DFT results

r²SCAN gives rhombohedral Ce3La7Ca3N13 (R3) a bulk modulus of 123 GPa. r²SCAN predicts that rhombohedral MoWMgN4 (R3m) (temperature: 300) has a lattice thermal conductivity in its best direction at 300 K by the Boltzmann equation in r2SCAN of 100.18 W/(m K), a mean lattice thermal conductivity with one isotope of each element at 300 K by the Boltzmann equation in r2SCAN of 91.54 W/(m K), a share of the heat-carrying phonons' scattering that is by four-phonon collisions at 300 K by the Boltzmann equation in r2SCAN of 1.6 %, a free path beyond which half of the heat is carried at 300 K by the Boltzmann equation in r2SCAN of 129.7 nm, a lattice thermal conductivity along a at 300 K by the Boltzmann equation in r2SCAN of 100.18 W/(m K) and a lattice thermal conductivity along b at 300 K by the Boltzmann equation in r2SCAN of 100.18 W/(m K). r2SCAN+U predicts that triclinic V2Ti2CrO8 (P1) has a formation energy of -2.78 eV per atom. HSE gives Ti4Ge3SiO16 (P-42m) a magnetic moment of 0.00 μB per atom. r2SCAN with the coupling to phonons gives rhombohedral AlNb6Ti (R-3m) a Sommerfeld coefficient γ in r2SCAN of 43.01 mJ/(mol K²). r²SCAN gives SnSb4As3 (R3m) a root-mean-square Fermi velocity of 6.59 10⁵ m/s. HSE predicts that rhombohedral In5Sc3O12 (R-3) has a computed band gap of 3.76 eV. r²SCAN predicts that monoclinic LuYO4 (Cm) has a shear modulus of 69 GPa and a Young's modulus of 181 GPa. r2SCANh predicts that monoclinic SnTi3O7 (P2_1/m) has a magnetic moment of 0.00 μB per atom. HSE predicts that orthorhombic SnGeS2 (Cmcm) has a computed band gap of 1.10 eV. the Hubbard-I limit (on PBEsol, with multiplets scaled to measurement) gives LiTb2Ir2 (Immm) a f ion's valence in the Hubbard-I limit of 3 and an energy to bring an electron from the filled bands into the f shell, in the Hubbard-I limit of 3.8 eV. PBE0, of the electrons alone, at long wavelengths predicts that tetragonal HfMgCs2O4 (I-4) has a birefringence of 0.017 and a refractive index of 1.707. HSE06, on the structure from r2SCAN, of the electrons alone, at long wavelengths gives monoclinic Zn2Ba2ClF7 (P2_1/m) a birefringence in HSE06 of 0.035 and a refractive index in HSE06 of 1.577. r²SCAN predicts that orthorhombic AlGaO3 (Pnma) has a volume of 9.8 Å³ per atom. AMSET (on r2SCAN's bands) predicts that monoclinic CdSiO3 (C2/c) (wavelength: 248, thickness: 2000, diameter: 80, bias: 5, gap: HSE06, bands: semilocal) has a mobility of electrons in the photodiode of 36.2 cm²/(V s) and a mobility of holes in the photodiode of 1.3 cm²/(V s). r²SCAN predicts that monoclinic Mn3CrDy3CaB16 (Pm) has a shear modulus of 195 GPa and a Young's modulus of 432 GPa.